Simulation summary

formula	space group	theory	result	expt.
Rb₂FeSbF₆	I4/mmm	DFT-HSE06	highest Fe on-site moment magnitude within atom-centered spheres 3.39 μ_B; highest Sb on-site moment magnitude within atom-centered spheres 0.16 μ_B	-
Li₂MgPd₃O₈	R3̄m	DFT-r2SCAN	principal component of the electric field gradient at the lithium site 0.144 ×10²¹ V/m²; asymmetry parameter of the electric field gradient at Li 0.00; magnitude of the Li quadrupole coupling constant 0.140 MHz; highest Li NQR frequency 0.070 MHz; principal component of the electric field gradient at the magnesium site -0.89 ×10²¹ V/m²; asymmetry parameter of the electric field gradient at Mg 0.00	-
Sc₄NiPt₂Ag	R3̄m	DFT-r2SCAN	G-modulus 41.0 GPa; modulus of elasticity 111 GPa; negative ratio of transverse to axial strain 0.35; ρ 8.65 g cm⁻³; bulk modulus (K) 125 GPa; universal anisotropy factor AU 0.16	-
Co₆Be₅Si	Cmmm	DFT-HSE06	calculated energy band gap 0.0 eV	-
Mg₂Ni₃Ga	P6₃/mmc	DFT-r2SCAN	CIELAB lightness L* 81; color coordinate a* 2; colour coordinate b* 12; C*ab 12	-
Rb₄CuGe₂O₇	P1̄	DFT-HSE06	calculated energy band gap 3.9 eV	-
LiSc₃Cl₈	R3̄m	r2SCAN+rVV10	slope of ln(magnetic moment) vs. ln(volume) 0.23; bulk modulus (K) 20.6 GPa	-
CaYGa2Al2	P-3m1	DFT-r2SCAN	NN Ga–Al separation 2.47 Å; NN Y–Ga separation 3.18 Å; NN Ca–Al separation 3.35 Å	-
Fr₂Ga₂As₂O₇	Imm2	DFT-r2SCAN	energy separation between the two highest valence bands 0.23 eV	-
K2PdCl2F4	I4/mmm	DFT-r2SCAN	energy separation between the two highest valence bands 0.00 eV	-
Mg3Zn2In	P4/mmm	DFT-r2SCAN	magnitude of the In quadrupole coupling constant 29.7 MHz; highest In NQR frequency 4.95 MHz	-
Tl4PaSe4	C2/m	DFT-HSE06	calculated energy band gap 1.8 eV	-
KLiYF₅	P2₁/c	DFT-r2SCAN	principal component of the electric field gradient at the potassium site -1.15 ×10²¹ V/m²; asymmetry parameter of the electric field gradient at K 0.70; magnitude of the K quadrupole coupling constant 1.68 MHz; highest K NQR frequency 0.904 MHz; principal component of the electric field gradient at the lithium site 0.08 ×10²¹ V/m²; asymmetry parameter of the electric field gradient at Li 0.63	-
FeCoPdPt	I4̄m2	DFT-r2SCAN	DOS at the Fermi level (SOC included) 0.46 per eV per atom	-
Ac4Ni3FeO12	P-1	r2SCAN+U	unsigned on-site spin magnetic moment (Fe, w/ SOC) 3.64 μ_B; net spin moment μS from a spin-orbit calculation 7.99 μB per formula unit	-
TaCo₂Ru	P4/mmm	DFT-r2SCAN	5d-projected electron count per Ta site in the occupied bands 4.0; DOS-weighted average of E − EF over occupied Ta 5d states -3.15 eV; 3d-projected electron count per Co site in the occupied bands 7.7; DOS-weighted average of E − EF over occupied Co 3d states -2.52 eV; 4d-projected electron count per Ru site in the occupied bands 7.4; DOS-weighted average of E − EF over occupied Ru 4d states -2.95 eV	-
CsPuGeSe₄	P1̄	r2SCAN+rVV10	magnitude of the Ge quadrupole coupling constant 10.8 MHz; highest Ge NQR frequency 1.76 MHz	-
Sc₂Pd₇Au₃	Fmmm	DFT-r2SCAN	CIELAB lightness L* 79; color coordinate a* 1; colour coordinate b* 0.00; C*ab 1	-
Eu₂MnSbO₇	Imma	r2SCAN+U	average volume per atom 13 A^3/atom	-
MnNi₃	P6₃/mmc	DFT-r2SCAN	ωp 5.38 eV; rms Fermi velocity ⟨v_F²⟩^(1/2) 4.37 ×10⁵ m/s; electrical resistivity times electron MFP 9.33 ×10⁻¹⁶ Ω m²; lowest free-carrier plasma energy 5.33 eV; max. plasma freq. 5.48 eV; electrical resistivity times electron mean free path (ρ·λ) for transport along the best axis 8.12 ×10⁻¹⁶ Ω m²	-
K₃NaPu₂Se₆	C2/m	r2SCAN+rVV10	mean atoms-in-molecules (AIM) basin volume for K 21.7 Å³; mean atoms-in-molecules (AIM) basin volume for Na 9.7 Å³; mean atoms-in-molecules (AIM) basin volume for Pu 20.4 Å³; mean atoms-in-molecules (AIM) basin volume for Se 39.4 Å³	-
MnFe₂CuN	P4/mmm	DFT-r2SCAN	2p-projected electron count per N site in the occupied bands 4.4; DOS-weighted average of E − EF over occupied N 2p states -6.67 eV	-
Ag₂InGa₂	C2/m	DFT-r2SCAN	worst-axis resistivity scaling figure of merit ρ0 × λ 16.1 ×10⁻¹⁶ Ω m²	-
LaZn₃Si	I4mm	DFT-r2SCAN	G-modulus 57.2 GPa; modulus of elasticity 140 GPa; negative ratio of transverse to axial strain 0.23; ρ 6.44 g cm⁻³; bulk modulus (K) 85.0 GPa; universal anisotropy factor AU 0.32	-
Y₃Pd₄Zn₄	Immm	DFT-r2SCAN	reflectance at a wavelength of 450 nm 49 %; reflectance at a wavelength of 550 nm 62 %; reflectance at a wavelength of 633 nm 67 %; reflectance at a wavelength of 650 nm 68 %	-
Ag₂Cr₂O₇	P1̄	DFT-HSE06	calculated minimum direct energy gap 2.49 eV; calculated fundamental gap including spin–orbit effects 2.42 eV	-
GaCrSe3	P21/m	r2SCAN+rVV10 shifted to the HSE06 gap	static index of refraction (electronic only) 2.90; ε_inf 8.40; n(589 nm) 3.51; long-wavelength birefringence 0.259; optical anisotropy Δn (589 nm) 0.359; threshold energy for direct absorption of 1 per micrometer 1.86 eV	-
RbLiSeO₃·2H₂O	P1	r2SCAN shifted to the HSE06 gap	threshold energy for direct absorption of 1 per micrometer 6.37 eV; calculated E_onset − Eg 0.39 eV; threshold energy for direct absorption of 10 per micrometer 6.44 eV; direct-transition absorption coefficient α(589 nm) 0.00 per μm; ideal solar cell efficiency for a 0.5 μm thick absorber with direct absorption only 0.0 %	-
NbPd₂Pt	Pmmn	DFT-r2SCAN	partial DOS of Nb 4d states at EF per eV and Nb atom 0.90; partial DOS of Pd 4d states at EF per eV and Pd atom 0.25; partial DOS of Pt 5d states at EF per eV and Pt atom 0.32	-
K₂EuBe₂F₈	R3̄m	DFT-r2SCAN	density-of-states mass of conduction electrons 0.38 m₀; conduction-band effective DOS at room temperature 5.8e+18 cm^-3; splitting between the lowest CB and the next like-spin CB 1.74 eV; spin splitting between the conduction band edges 0.37 eV; m*_DOS,h 48 m₀; effective density of states for holes at room temperature 8.3e+21 cm^-3	-
Ag₂PS₃	P2₁2₁2₁	DFT-r2SCAN	average volume per atom 21 A^3/atom	volume 20.21 Å³/atom (diffraction)
C₈H₂₀I₄N₂Pb	P2₁/c	r2SCAN shifted to the HSE06 gap + spin-orbit coupling	RI (589 nm, ⊥ bc plane) 2.14; refractive index n along [010] at λ = 589 nm 2.41; refractive index nc at 589 nm 2.41	-